r2SCAN+D3(BJ)-ATM run on Hf2SnS6, neutral S vacancy in a sheet, 36-atom cell finished: calculated widest gap near the Fermi level = 1.100 eV, calculated gap between filled and empty levels = 1.100 eV
DFT-LDA run on rhombohedral MoO2 (space group R3m), Se substitutional on O (site 1 of 2), on 1 of 24 sublattice sites finished: calculated widest gap near the Fermi level = 0.625 eV, calculated gap between filled and empty levels = 0.625 eV
PBE0 run on rhombohedral La4Zr3O12 (space group R-3), neutral La-on-Zr antisite defect (site 2 of 2), supercell of 38 atoms finished: calculated widest gap near the Fermi level = 4.284 eV, calculated gap between filled and empty levels = 0.000 eV, net spin moment of the cell = 1 μB, largest spin moment on one atom = 0.278 μB
HSE run on rutile SnO2, Na substitutional on Sn, with 12.5% sodium (remark: doubtful) finished: calculated widest gap near the Fermi level = 0.818 eV; vs lab value: undoped SnO2 (P42/mnm): band gap 3.6 eV (bulk)
optPBE-vdW run on layered hexagonal MgMoN2, Sc substitutional on Mg, with 12.5% scandium (remark: doubtful: the moment doesn't fit the electron count, so bands are partly filled on this k-mesh) finished: calculated widest gap near the Fermi level = 0.590 eV, calculated gap between filled and empty levels = 0.000 eV
HSE run on tetragonal BaZrO3 (space group I4/mcm), Ga substitutional on Zr, on 1 of 6 sublattice sites finished: calculated widest gap near the Fermi level = 4.545 eV, calculated gap between filled and empty levels = 0.000 eV, largest spin moment on one atom = 0.132 μB; vs lab value: undoped BaZrO3 (cubic perovskite, Pm-3m): band gap 5.3 eV
HSE run on tetragonal MgTa2O6 (space group P42/mnm), Au substitutional on Ta, on 1 of 8 sublattice sites (remark: doubtful) finished: calculated widest gap near the Fermi level = 2.333 eV; vs lab value: undoped MgTa2O6 (P42/mnm): band gap 4.28 eV (absorption edge in optical transmission)
DD-r2SCANH run on monoclinic K3AlO3 (space group C2/m), Ge substitutional on Al, on 1 of 4 sublattice sites finished: calculated widest gap near the Fermi level = 3.124 eV, calculated gap between filled and empty levels = 2.918 eV, net spin moment of the cell = 1 μB, largest spin moment on one atom = 0.134 μB
B3PW91 run on trigonal LiTl2GaF6 (space group P-3m1), neutral missing Tl atom, supercell of 30 atoms finished: calculated widest gap near the Fermi level = 3.993 eV, calculated gap between filled and empty levels = 1.951 eV, net spin moment of the cell = 1 μB, largest spin moment on one atom = 0.493 μB
HSE run on orthorhombic Ga3Al5P5Sb3 (space group Pmm2), Si substitutional on Al (site 2 of 5), on 1 of 10 sublattice sites finished: calculated widest gap near the Fermi level = 0.737 eV, calculated gap between filled and empty levels = 0.000 eV
MS2 run on Mg2SiO4 (space group P-3m1), Sn substituting for Si, 1 in 6 finished: calculated widest gap near the Fermi level = 4.082 eV, calculated gap between filled and empty levels = 4.082 eV; vs lab value: undoped Mg2SiO4 (forsterite, Pnma): band gap 8.8 eV (298 K, approximate value)
HSE run on SnGeSi2O8 (space group P2), Fe substituting for Sn, 1 in 4 finished: calculated widest gap near the Fermi level = 2.048 eV, calculated gap between filled and empty levels = 2.048 eV, net spin moment of the cell = 4 μB, largest spin moment on one atom = 3.433 μB
HSE run on triclinic Ti2N2O (space group P1) finished: calculated widest gap near the Fermi level = 2.237 eV, calculated gap between filled and empty levels = 2.237 eV
PBEsol+D3 run on tetragonal Lu2Si2O7 (space group P41212), neutral missing O atom (site 3 of 4), supercell of 44 atoms finished: calculated widest gap near the Fermi level = 4.215 eV, calculated gap between filled and empty levels = 4.215 eV; vs lab value: undoped Lu2Si2O7 (C2/m): optical gap 7.15 eV (10 K, exciton peak in synchrotron VUV luminescence excitation)
DFT-LDA run on wurtz-stannite Ag2CdSiS4, Ta substitutional on Cd, on 1 of 4 sublattice sites finished: calculated widest gap near the Fermi level = 1.069 eV, calculated gap between filled and empty levels = 0.000 eV; vs lab value: undoped Ag2CdSiS4 (Pmn21): band gap 2.56 eV (powder, diffuse reflectance)
HSE run on tetragonal Ba4P2S (space group I41/amd) finished: calculated widest gap near the Fermi level = 1.775 eV, calculated gap between filled and empty levels = 1.775 eV
DFT-LDA run on rhombohedral ZnAlPS (space group R3m) finished: calculated widest gap near the Fermi level = 2.001 eV, calculated gap between filled and empty levels = 2.001 eV
r²SCAN run on Zr4S7Se, Cl substitutional on S (site 3 of 3) in a sheet, on 1 of 21 sublattice sites finished: calculated widest gap near the Fermi level = 1.466 eV, calculated gap between filled and empty levels = 0.000 eV
HSE run on rhombohedral Sc6AlN7 (space group R-3) finished: calculated widest gap near the Fermi level = 1.208 eV, calculated gap between filled and empty levels = 1.208 eV
HISS run on In2GaAs2Sb (space group Pmm2), P substituting for As (site 3 of 4), 1 in 8 finished: calculated widest gap near the Fermi level = 0.636 eV, calculated gap between filled and empty levels = 0.636 eV
GGA-PBEsol run on MgTiF6 (space group Fm-3m), Cu substituting for Mg, 1 in 8 finished: calculated widest gap near the Fermi level = 2.539 eV, calculated gap between filled and empty levels = 0.000 eV
HISS run on CeH2P2O6, sheet finished: calculated widest gap near the Fermi level = 4.311 eV, calculated gap between filled and empty levels = 4.311 eV
GGA-PBEsol run on orthorhombic Cd4Zn3Te7 (space group Imm2), Hg substitutional on Cd (site 4 of 4), on 1 of 8 sublattice sites finished: calculated widest gap near the Fermi level = 0.661 eV, calculated gap between filled and empty levels = 0.661 eV
HSE run on K3Na3Bi2 (space group P3m1), Rb substituting for K (next to 4 Bi, 1 K and 6 Na), 1 in 12 finished: calculated widest gap near the Fermi level = 0.327 eV, calculated gap between filled and empty levels = 0.327 eV